Computed values

formula & space group & theory & formation energy per atom [eV per atom] & experiment \\
\hline
Ca2PdCu3P4 & #115 & r2SCAN & -0.66 & - \\
LiPdAu2O4 & #12 & r2SCAN & -0.69 & - \\
Ca2Ir3Ga & #166 & r2SCAN & -0.59 & - \\
Ta2V3B6 & #65 & r2SCAN & -0.83 & - \\
Ba2B4Se13 & #14 & r2SCAN & -0.67 & - \\
La12MgSi5 & #71 & r2SCAN & -0.47 & - \\
SrPtAl2 & #63 & r2SCAN & -0.89 & - \\
LaIrGe & #109 & r2SCAN & -0.94 & - \\
MgGa5 & C2/m & r2SCAN & 0.02 & - \\
AgMnPaS4 & #74 & r2SCAN & -1.25 & - \\
NaEuPd4 & #216 & r2SCAN & -0.52 & - \\
Y3Al2 & P4/mbm & r2SCAN & -0.37 & Y3Al2 (P42/mnm): formation enthalpy = -234.4 kJ/mol (Calvet calorimetry) \\